Formula; Symmetry; System; Theory; Remark; Highest Γ-point phonon frequency [1/cm]; expt.
trigonal Ta3Zr3CN2; P3m1, no. 156; -; PET-OMAD-S (machine-learned potential); without LO-TO splitting; 607; -
L12 Pt3Cd; -; in the unit cell of Pt3In; AM05; without LO-TO splitting; 192; -
rhombohedral SrPd2Zn; R-3m, no. 166; -; MACE-MPA-0 (machine-learned potential); without LO-TO splitting; 170; -
rhombohedral Ba2CdTeO6; R-3, no. 148; ε_biax = +1.2% in the (0001) plane; PBEsol; without LO-TO splitting; 675; unstrained Ba2CdTeO6 (Fm-3m): highest zone-centre phonon 745 cm⁻¹ (powder, Raman)